DFT results

CsInBiH [P3m1]
functional: r2SCAN+rVV10
formation energy: -0.36 eV/atom

AgSn₂InTe₄ [P2/m], +1.5% (100) biaxial strain
functional: PBEsol
volume: 28.4 Å³/atom

AgCuCl₆ [P312]
functional: PBEsol
volume: 20.4 Å³/atom

Na₅AgAs₂S₈ [Pm], under uniaxial strain of +1.5% in the [010] direction, other dimensions fixed
functional: r2SCAN+D3(BJ)
calculated smallest direct gap: 2.073 eV

C₇H₈N₄Te [P2₁], at p = 3 GPa
functional: HSE06+D3
remark: doubtful
hole mass (harmonic mean over directions): 1.661 m_e

HgBiAsSe [R3m], constrained to the HgInAsSe lattice
functional: rMGGAC
density of states within about 0.2 eV of the Fermi level: 0.099 states/eV per atom

InPbBi [Cm]
functional: HSE06
calculated band gap: 0.00 eV

SnPb₂TeO₄Br₂ [Amm2], under biaxial strain of +2.4% in the (100) plane, other dimensions fixed
functional: r²SCAN
hole mass (harmonic mean over directions): 1.422 m_e
energy relative to the unstrained cell: 7.218 meV/atom
mean in-plane stress, positive in tension: 2.204 GPa

PtGe₂ [Pnnm]
functional: r2SCAN-L
density of states within about 0.2 eV of the Fermi level: 0.381 states/eV per atom

TaPt₈ [I4/mmm]
functional: GFN1-xTB (tight binding)
volume: 16.6 Å³/atom

B2PAs [I-42d]
functional: DD-RSH-CAM
calculated band gap: 1.86 eV

RhPt₅Ru₄ [P4/mmm], constrained to the RhPt₅Cu₄ lattice
functional: r²SCAN
remark: doubtful
density of states within about 0.2 eV of the Fermi level: 1.246 states/eV per atom

TaSbRh6 [P4/mmm], -2.4% uniaxial strain along [110]
functional: HSE06
density of states within about 0.2 eV of the Fermi level: 0.405 states/eV per atom
energy relative to the unstrained cell: 11.08 meV/atom
uniaxial stress, positive in tension: -10.59 GPa

Mg₃BN₃ [P4/mmm], under biaxial strain of +1.5% in the (100) plane, other dimensions fixed
functional: M11
calculated smallest direct gap: 6.471 eV

CrCo7 [P4/mmm], -1.5% biaxial strain in the (001) plane
functional: PBEsol
remark: doubtful
lattice constant a: 4.827 Å
lattice constant c: 3.502 Å
density: 9.456 g/cm³
mean distance to the nearest neighbour: 2.412 Å
shortest distance from Co to its first shell of neighbours: 2.412 Å
longest distance from Co to its first shell of neighbours: 2.446 Å

ordered Hf₀.₅Ti₀.₅Te₂ [P2/m]
functional: HSE06+D3(BJ)
remark: doubtful: it includes the strain energy of another functional's geometry
formation energy: -0.87 eV/atom

HfZrSnTe₆ [R3̄]
functional: rev-vdW-DF2
formation energy: -0.57 eV/atom

ordered TiIn₀.₈Ga₀.₂ [P4/mmm]
functional: OFR2
remark: doubtful: it includes the strain energy of another functional's geometry
formation energy: -0.29 eV/atom

anticotunnite Li₂O, at p = 8 GPa
functional: LAK
electron effective mass: 1.11 m_e

C₄H₆N₄O₄ [R3̄], at p = 2 GPa
functional: LDA
calculated smallest direct gap: 2.776 eV

YAsO₄ [I4₁/amd]
functional: SevenNet-0 (machine-learned potential)
remark: without LO-TO splitting
highest zone-center phonon: 630 cm-1
experiment: highest zone-centre phonon 888 cm⁻¹ (powder, Raman)

Sc₅Co₄Ge [P4/mmm]
functional: HSE03
remark: doubtful
volume: 17.0 Å³/atom

ordered In₀.₆Al₀.₄P [C2/m], +2.4% (001) biaxial strain
functional: r²SCAN
longest distance from Al to its first shell of neighbours: 2.619 Å
strain normal to the (001) plane: -1.725 %

rock-salt YP [Fm-3m]
functional: r²SCAN
calculated band gap: 0.00 eV
experiment: band gap 1.0 eV

U₂PtC₂ [I4/mmm]
functional: PBEsol
remark: without LO-TO splitting
highest zone-center phonon: 633 cm-1

K4Au4SnPb [C2]
functional: r²SCAN
lattice constant a: 11.20 Å
lattice constant b: 6.722 Å
lattice constant c: 8.168 Å
density: 6.984 g/cm³
mean distance to the nearest neighbour: 3.004 Å
β of the conventional cell: 100.8 °

IrCu₅ [P4/mmm]
functional: r²SCAN
density: 11.73 g/cm³
mean distance to the nearest neighbour: 2.528 Å
lattice constant a: 2.615 Å
mean distance from the Ir site to its 12 nearest neighbours: 2.629 Å

Y₄Ag₃Cd [P4/mmm]
functional: PBEsol
volume: 23.5 Å³/atom

C2H3CuClN [P21/m]
functional: PBEsol+D3
remark: doubtful: it includes the strain energy of another functional's geometry
formation energy: -0.08 eV/atom

cubic double perovskite Ba₂LuBiO₆
functional: MACE-MPA-0 (machine-learned potential)
energy relative to the R-3 structure: 4.51 meV/atom

AgCuInGaSe₄ [I4̄], +1% (100) biaxial strain
functional: SOGGA
energy relative to the unstrained cell: 0.821 meV/atom
mean in-plane stress, positive in tension: 0.568 GPa

U2RhTl8 [P4/mmm]
functional: PBEsol
density of states within about 0.4 eV of the Fermi level: 1.268 states/eV per atom
spin polarisation near the Fermi level: 51.66 %
largest spin moment on one atom: 1.829 μB